First-principles data

Crystal & Symmetry & Case & Theory & Remark & Result & experiment \\
\hline
cubic H6Li2Pt & Fm-3m, #225 & uniaxial [110] strain of -1% & DFT (r2SCAN) & - & volume per atom 8.1 Å³/atom & - \\
HgCdSeTe & P3m1 & +1.2% uniaxial strain along [1-100] & DFT (r2SCAN) & - & mean transverse normal strain -0.442 % & - \\
MgZn6S6Se & R3m & +1% biaxial strain in the (0001) plane & DFT (r2SCAN) & - & strain perpendicular to the (0001) plane -0.616 % & - \\
PbSiP2 & P3m1 & -1.5% biaxial strain in the (0001) plane & rev-vdW-DF2 & - & DOS within ~0.2 eV of E_F 0.086 states/eV per atom; strain energy per atom 4.845 meV per atom; mean in-plane stress σ_∥ (positive = tensile) -1.954 GPa & - \\
orthorhombic Ag2Cu3Pt4 & Imm2, #44 & - & WC & - & DOS within ~0.2 eV of E_F 0.746 states/eV per atom & - \\
tetragonal Hf4Ru3Zn & P4/mmm, #123 & - & SevenNet-l3i5 (machine-learned potential) & - & Voigt–Reuss–Hill shear modulus 33.80 GPa; VRH Young's modulus 94.91 GPa; stiffness matrix element C11 212.0 GPa; stiffness matrix element C12 148.2 GPa; stiffness matrix element C13 141.8 GPa; stiffness matrix element C33 196.3 GPa & - \\
hexagonal BaHISe & P63mc, #186 & - & PBEsol+D3(BJ) & doubtful & effective mass of electrons 0.71 m_e & - \\
tetragonal N2OZr2 & I4/mmm, #139 & (100) biaxial strain, ε = +3% & PET-OMat-S (machine-learned potential) & - & volume per atom 18.2 Å³/atom & - \\
orthorhombic CrNi6W & Pmm2, #25 & - & DFT-PBEsol & - & unit-cell parameter a 4.107 Å; lattice parameter b 4.947 Å; lattice parameter c 4.349 Å; density ρ 11.05 g cm⁻³; mean nearest-neighbour distance 2.445 Å; min. Cr–1NN distance 2.468 Å & - \\
tetragonal Pd4RuZn5 & P4/mmm, #123 & - & DFT (LDA) & doubtful: it includes the strain energy of another functional's geometry & heat of formation -0.41 eV/atom & - \\
CrTi2MoN4 & R3m & - & PBEsol+DMFT & - & largest long-lived d-shell local moment in the paramagnetic state 2.290 μ_B; largest unscreened (instantaneous) d-shell local moment 2.679 μ_B & - \\
monoclinic Co4CuNiPt4 & Cm, #8 & pressurized to 1.5 GPa & hybrid DFT (HSE06) & - & magnetic moment 1.02 μB/atom & - \\
L12 Ni3Pt & Pm-3m, #221 & (111) biaxial strain, ε = -1% & DFT-PBEsol & - & volume per atom 11.5 Å³/atom & - \\
trigonal SnTe2Zn & P3m1, #156 & - & rev-vdW-DF2 & - & volume per atom 33.6 Å³/atom & - \\
rhombohedral CoO6Pb2Te & R-3, #148 & uniaxial [0001] strain of +3.6% & DFT-PBEsol & - & volume per atom 12.9 Å³/atom & unstrained CoO6Pb2Te (Fm-3m): volume 12.82 Å³/atom (diffraction) \\
orthorhombic F5ScSn & Immm, #71 & - & PET-MAD-S 1.6 (machine-learned potential) & - & heat of formation -3.41 eV/atom & - \\
MoSi2-type PdTi2 & I4/mmm, #139 & uniaxial [001] strain of +0.5% & DFT (r2SCAN) & - & DOS within ~0.2 eV of E_F 0.598 states/eV per atom; mean Fermi velocity ⟨v_F⟩ 4.462 10⁵ m/s; strain energy per atom 0.100 meV per atom; σ_uniaxial (tensile > 0) 0.413 GPa & - \\
trigonal GeSe10Ti4 & P-3m1, #164 & at the lattice parameters of Ti4SnSe10 & r²SCAN+D3(BJ) & - & DOS within ~0.4 eV of E_F 0.265 states/eV per atom & - \\
chalcopyrite CuGaTe2 & I-42d, #122 & uniaxial [110] strain of +0.5% & DFT (r2SCAN) & - & calculated smallest direct gap 0.708 eV & CuGaTe2 (I-42d): band gap 1.24 eV (300 K, p-type) \\
PbTiAs2O8 & C2/m & +4.5% biaxial strain in the (010) plane & hybrid DFT (HSE06) & - & calculated smallest direct gap 4.295 eV; strain energy per atom 15.59 meV per atom; mean in-plane stress σ_∥ (positive = tensile) 4.014 GPa & - \\
tetragonal LaO4V & I41/amd, #141 & uniaxial [100] strain of -1% & SOGGA & - & calculated smallest direct gap 3.051 eV & - \\
MnCo7 & Fm-3m & +1% biaxial strain in the (110) plane, other dimensions held & DFT (r2SCAN) & - & magnetic moment 1.94 μB/atom & - \\
NbRuCo4 & F-43m & - & MACE-MPA-0 (machine-learned potential) & - & heat of formation -0.09 eV/atom & - \\
orthorhombic Hg5Se5TeZn & Pmm2, #25 & - & Stillinger-Weber (force field) & - & lowest optical-branch frequency at the BZ center (negative for an imaginary mode) 30.39 cm-1 & - \\